{"formula": "PtNi3GeSi3", "sg": "Pm", "case": "-1% uniaxial strain along [100]", "xc": "DFT (r2SCAN)", "near-Fermi-level density of states (DOS, window half-width ≈ 0.2 eV) [states/eV per atom]": 0.278, "total energy per atom referenced to zero strain [meV/atom]": 0.850, "uniaxial tensile stress (negative in compression) [GPa]": -2.063}
{"formula": "Si5C3", "sg": "#160", "case": "1 GPa", "xc": "PBE+D3(BJ)", "computed bandgap [eV]": 0.00}
{"formula": "CoNi2RhAl4", "sg": "#42", "xc": "DFT-PBEsol", "E_f [eV/atom]": -0.74}
{"formula": "CoNiB", "sg": "#46", "xc": "MACE-MPA-0 (machine-learned potential)", "atomic volume [A^3/atom]": 8.7}
{"formula": "CuSbTe2", "sg": "#31", "xc": "PBE+D3(BJ)", "theoretical density [g/cc]": 7.538, "mean distance to the closest neighbouring atom [Å]": 2.877, "length of lattice vector a [Å]": 3.792, "b [Å]": 13.03, "c [Å]": 3.926, "avg. 1NN shell distance (Te site) [Å]": 2.882}
{"formula": "trigonal Mg3As2", "xc": "PBEsol+D3(BJ)", "computed smallest direct gap [eV]": 1.109, "experimental value": "Mg3As2 (cubic, Ia-3): band gap = 2.6 eV"}
{"formula": "BaFe2PAs", "sg": "#107", "case": "[110] axis strained uniaxially by +1.2%", "xc": "PET-OMat-S (machine-learned potential)", "total energy per atom referenced to zero strain [meV/atom]": 1.197, "uniaxial tensile stress (negative in compression) [GPa]": 1.609}
{"formula": "LaLuTaNbO8", "sg": "#3", "case": "(010)-plane biaxial strain: +2%, cell clamped out of plane", "xc": "DFT (r2SCAN)", "mean distance to the closest neighbouring atom [Å]": 2.002, "d_min(Nb–first shell) [Å]": 1.869, "longest Nb–X distance (X = first-shell neighbor) [Å]": 1.980}
{"formula": "Ge6CoNiAs6", "sg": "#4", "xc": "DFT-PBE", "atomic volume [A^3/atom]": 19.4}
{"formula": "CsTiOSe", "sg": "Pmm2", "xc": "optB88-vdW", "near-Fermi-level density of states (DOS, window half-width ≈ 0.2 eV) [states/eV per atom]": 0.534, "Fermi-surface average of v_F [10⁵ m/s]": 2.173, "degree of spin polarisation around E_F [%]": 58.37, "maximum local spin moment [μB]": 0.696}
{"formula": "NiCu", "sg": "Cmmm", "xc": "DFT-PBEsol", "Fermi-surface average of v_F [10⁵ m/s]": 3.433}
{"formula": "Li2PbGa", "sg": "#123", "xc": "DFT-PBE", "remark": "doubtful: the k-mesh, or the interpolation on it, may be too coarse", "near-Fermi-level density of states (DOS, window half-width ≈ 0.2 eV) [states/eV per atom]": 0.306, "Fermi-surface average of v_F [10⁵ m/s]": 9.296}
{"formula": "Cs2TeSe2", "sg": "#36", "xc": "PET-OMAD-S (machine-learned potential)", "atomic volume [A^3/atom]": 36.3}
{"formula": "AlN", "xc": "DFT (LDA)", "orientationally averaged electronic relative permittivity ε_r,∞": 4.504, "zero-frequency electronic refractive index (directional average)": 2.122, "signed birefringence (n_ε − n_ω)": 0.052, "experimental value": "electronic permittivity = 4.6, refractive index = 2.15 (wurtzite, 300 K, infrared)"}
{"formula": "anatase TiO2", "sg": "#141", "case": "ε_biax = -1.6% in the (100) plane", "xc": "Buckingham (force field)", "atomic volume [A^3/atom]": 11.0, "experimental value": "unstrained TiO2 (I41/amd): volume = 11.36 Å³/atom (diffraction)"}
{"formula": "Mo", "case": "ε_biax = +1.5% in the (001) plane", "xc": "RPBE", "computed bandgap [eV]": 0.00, "experimental value": "unstrained Mo (Im-3m): band gap = 0 eV (a metal, no gap)"}